Simulation summary

Formula, Symmetry, Method, Result, lab value
alpha-MnMoO4, #12, revPBE, cell length a 10.675 Å; lattice constant b 9.731 Å; c lattice constant 7.222 Å; β 105.64 °, "a = 10.469, b = 9.516, c = 7.143 Å (single crystal, single-crystal X-ray diffraction, on the paper's own axes)"
SrGe2, P-3m1, LAK, cell length a 4.164 Å; c lattice constant 5.293 Å, "a = 4.104, c = 5.165 Å (diffraction)"